Computed values

At the PBEsol level, PbZn3TeSe3 (Pm, No. 6) shows a cell volume per atom of 26.2 Å³ per atom.
At the PET-OMat-S (machine-learned potential) level, Mn3Co4Sn (I4/mmm, No. 139) shows a bulk modulus B of 192 GPa.
At the HSE06 level, BaZrAsPO8 (Cm, No. 8) shows a theoretical E_gap of 6.05 eV.
At the LAK level, MgAg3 (P63/mmc, No. 194) shows a DOS near EF (about ±0.2 eV) of 0.249 states/eV per atom.
As measured, Cu2ZnGeSe4 (I-4) has a band gap of 1.38 eV (powder, diffuse reflectance). At the HSE06 level, stannite Cu2ZnGeSe4 (I-42m) shows a theoretical E_gap of 0.91 eV.
At the PBEsol level, Ta6MoRh (Cmmm, No. 65) (in the V6MoRh lattice) shows a bulk resistivity at room temperature of 5.7 μΩ·cm.
At the RPA@PBEsol level, Ti2CoSi (F-43m, No. 216) (remark: doubtful: it includes the strain energy of another functional's geometry) shows an E_form of -0.26 eV/atom.
At the r2SCAN+D3(BJ) level, VS2 (R3m) (-2.4% uniaxial strain along [1-100]) shows a cell volume per atom of 17.1 Å³ per atom.
According to Stillinger-Weber (force field), CdHg3STe3 (R3m, No. 160) has an elastic constant C44 of 16.17 GPa, a Voigt-Reuss-Hill Poisson ratio ν_VRH of 0.334, a vL (polycrystal) of 3.072 km s⁻¹, an aggregate shear-wave velocity VS of 1.534 km s⁻¹ and a θD from elastic constants of 162.5 K.
According to r2SCAN+D3(BJ), Sr2SI2 (P-3m1, No. 164) (remark: without LO-TO splitting) has a top zone-centre optical mode of 222 cm^-1.
According to PET-OMAD-S (machine-learned potential), Mg3Hg2ZnS6 (P3m1, No. 156) has an elastic constant C44 of 14.47 GPa, a Voigt-Reuss-Hill Poisson ratio ν_VRH of 0.374, a vL (polycrystal) of 4.277 km s⁻¹, an aggregate shear-wave velocity VS of 1.920 km s⁻¹ and a θD from elastic constants of 227.1 K.
According to r2SCAN+rVV10, Ag2Zr2Zn (I4/mmm, No. 139) has a DOS near EF (about ±0.2 eV) of 0.856 states/eV per atom.